We ran PET-OMAD-S (machine-learned potential) on Cd5Se4Te in C2/m, monoclinic and found that its B0 is 62 GPa.
When CGe4Si in P3m1 is calculated with MACE-MPA-0 (machine-learned potential), the elastic modulus C44 is 30.54 GPa, the Poisson's ratio (Voigt–Reuss–Hill average) is 0.336 and the HV (empirical estimate) is 4.505 GPa.
We ran PBEsol+DMFT on Sr2PtCoSi2 in P-4m2 and found that its max. long-lived d moment (PM state) is 0.259 Bohr magnetons, its largest instantaneous d-electron local moment is 1.391 Bohr magnetons and its mass enhancement m*/m is 1.224.
We ran DFT (PBEsol) on Mg2CdNi3Zn2 in Immm and found that its calculated electronic band gap is 0.00 eV.
We ran DFT (r2SCAN) on K2PbSTe in P2_1/m, monoclinic and found that its softest optical mode frequency at q = 0 (negative if unstable) is 35.63 cm-1, its average ε∞ is 5.011 and its long-wavelength index of refraction (isotropic average) is 2.239.
When Ag3GaIn2O6 in C2/m, monoclinic is calculated with MACE-MPA-0 (machine-learned potential), the shear sound speed (polycrystalline) is 2.346 km/s and the Debye temperature from elastic constants is 322.2 K.
We ran hybrid DFT (HSE06) on GeMg4N8Si3 in P1, triclinic (under uniaxial strain of +1.2% in the [010] direction) and found that its calculated smallest direct gap is 5.439 eV.
We ran DFT (r2SCAN) on Co3Ru3TaTi in P4mm, tetragonal and found that its ΔHf is -0.12 eV per atom.
When Cu4InSr in F-43m, cubic (with the lattice vectors of CaCu4In) is calculated with DFT (r2SCAN), the D(E) averaged from about 0.2 eV below to about 0.2 eV above EF is 0.423 states/eV per atom, the isotropically averaged Drude plasma energy is 4.776 eV and the (ρλ)_avg over directions is 12.74 10⁻¹⁶ Ω m².
When Nb2Pb in I4/mmm, tetragonal is calculated with DFT (r2SCAN), the crystal density is 10.94 g/cm³, the ⟨dNN⟩ is 2.920 Å, the lattice parameter a is 3.586 Å, the lattice constant c is 9.278 Å and the average nearest-neighbor distance at the 14-coordinate Nb site is 3.158 Å.
When Rb2CaZnF6 in Fm-3m is calculated with PBEsol+D3, the calculated smallest direct gap is 5.785 eV.
When AsGa3P2 in P3m1, trigonal (-0.75% isotropic strain within the (0001) plane) is calculated with DFT (PBEsol), the softest optical mode frequency at q = 0 (negative if unstable) is 62.67 cm-1, the orientation-averaged phonon thermal conductivity at 300 K is 39.38 W/(m·K), the phonon thermal conductivity perpendicular to the c-axis at 300 K is 42.85 W/(m·K), the κL along the c axis at 300 K is 32.44 W/(m·K) and the average lattice thermal conductivity of the isotopically pure crystal at 300 K is 40.80 W/(m·K).
When BiInSn in F-43m, cubic is calculated with PET-OMat-S (machine-learned potential), the ΔHf is 0.09 eV per atom.
We ran DFT (r2SCAN) on HfIn2Ti3 in P4/mmm, tetragonal and found that its V/N is 19.4 Å³ per atom.
We ran DFT (PBEsol) on MgRu2V in P4/mmm, tetragonal (remark: without LO-TO splitting) and found that its highest Γ-point phonon frequency is 332 cm-1.
When AlAs4Ga2In in Amm2, orthorhombic (under uniaxial strain of -1% in the [100] direction) is calculated with DFT (PBEsol), the V/N is 23.9 Å³ per atom.
We ran DFT (r2SCAN) on Nb3W5 in Pm, monoclinic and found that its D(E) averaged from about 0.2 eV below to about 0.2 eV above EF is 0.752 states/eV per atom.
We ran DFT (PBEsol) on As2Ca in Cmcm, orthorhombic and found that its V/N is 21.4 Å³ per atom.
We ran DFT (PBEsol) on manganese thiochromite in P-1, triclinic and found that its V/N is 15.7 Å³ per atom. As measured, MnCr2S4 (Fd-3m) has a volume of 18.45 Å³/atom (diffraction).
When CuLiSc2Se4 in I-42m, tetragonal is calculated with DFT (PBEsol), the elastic modulus C13 is 41.57 GPa, the elastic modulus C33 is 52.48 GPa, the elastic modulus C44 is 10.86 GPa, the Poisson's ratio (Voigt–Reuss–Hill average) is 0.409, the polycrystalline longitudinal sound velocity is 3.815 km/s and the shear sound speed (polycrystalline) is 1.494 km/s.
We ran DFT (PBEsol) on As7Ca5P in Cm, monoclinic and found that its ΔHf is -0.85 eV per atom.
When VCo in Pm-3m is calculated with hybrid DFT (HSE06) (remark: without LO-TO splitting), the highest Γ-point phonon frequency is 263 cm-1.
We ran DFT (r2SCAN) on AlCo3Ga2 in P4/mmm, tetragonal and found that its V/N is 11.4 Å³ per atom.
When Cd3Mg2S4Se in R3m, rhombohedral (+1.5% isotropic strain within the (10-10) plane) is calculated with mBJ, the calculated electronic band gap is 2.30 eV.